DFT results

According to PET-MAD-S 1.6 (machine-learned potential), orthorhombic TaZrC2 (Pmm2) has a V/N of 12.5 Å³/atom. According to PET-OMAD-S (machine-learned potential), monoclinic Cd6SSe2Te3 (C2) has a V/N of 24.2 Å³/atom. According to PBEsol, monoclinic TiNbSi4 (C2/m) ((001) plane strained biaxially by +1.5%) has a V/N of 14.7 Å³/atom. At the PET-OMat-S (machine-learned potential) level, ZrTiNb2N4 (R3m) (+1% biaxial strain in the (0001) plane) shows a V/N of 11.1 Å³/atom. At the PBE level, cubic BZO ((110) plane strained biaxially by +2%) shows a V/N of 15.7 Å³/atom. Experimentally, unstrained BaZrO3 (Pm-3m) has a volume of 14.73 Å³/atom (diffraction). According to PBEsol, tetragonal GaCsF4 (I-4m2) has a V/N of 19.7 Å³/atom. According to PBE, Mg2CdZnS4 (I-42m) (-2.4% biaxial strain in the (001) plane) has a V/N of 22.6 Å³/atom. At the r2SCAN+D3(BJ) level, trigonal ordered GaP0.5As0.5 (P3m1) shows a V/N of 21.2 Å³/atom. At the PBEsol level, RbRu4O8 (I4/m) (+2.4% biaxial strain in the (001) plane) shows a V/N of 12.2 Å³/atom. At the rev-vdW-DF2 level, hexagonal Zn3LuPAs2 (P-6m2) ([0001] axis strained uniaxially by +0.5%) shows a V/N of 25.6 Å³/atom. At the PBE level, tetragonal Ni2Co3Si10 (I4/mmm) ((110) plane strained biaxially by -0.8%) shows a V/N of 12.9 Å³/atom. According to PBEsol, rhombohedral ordered In0.5Ga0.5AlO3 (R3) (R3 configuration, 62% heteroatomic pairs) has a V/N of 9.8 Å³/atom.